Calculated properties

Q: What does LAK give for ZrMoCN (R3m, rhombohedral)?
A: The mean atomic volume is 11.6 A^3/atom.

Q: What does DFT (r2SCAN) give for MoW2O9 (Cmmm, orthorhombic) ([001] axis strained uniaxially by -1.5%)?
A: The energy difference ΔE with respect to the unstrained lattice is 6.450 meV/atom and the tension-positive uniaxial stress is -9.459 GPa.

Task: estimate the PBEsol+D3(BJ) result for zinc telluride (ZnTe) (F-43m, cubic) ((110) in-plane biaxial strain of -3%, no out-of-plane cell relaxation).
Answer: energy difference ΔE with respect to the unstrained lattice 22.71 meV/atom and average in-plane normal stress (+ tensile, − compressive) -4.515 GPa

Q: What does DFT-PBEsol give for a 2D sheet of SnSb2S2Te2 (biaxially strained in plane by -1%)?
A: The lowest zone-centre optic mode frequency (negative when imaginary) is 30.39 cm-1.

Q: What does DFT-PBE give for CuZn3O4 (C2/m, monoclinic) ((001) in-plane biaxial strain of -1.5%)?
A: The density of states within about 0.2 eV of the Fermi energy is 0.084 states/eV per atom, the spin polarisation of the electronic states near the Fermi level is 0.25 % and the maximum atom-resolved spin moment is 0.554 μB.

Task: estimate the AM05 result for Ba2HfZrO6 (P4/mmm, tetragonal).
Answer: m_e* 0.50 m0

Task: estimate the PBE0 result for tetragonal germanium oxide.
Answer: calculated band-gap energy 3.81 eV
Experiment gives GeO2 (P42/mnm) a band gap of 4.6 eV (rutile, single crystal, spectroscopic ellipsometry).

Task: estimate the DFT (r2SCAN) result for MoVC (P3m1, trigonal).
Answer: mean atomic volume 11.6 A^3/atom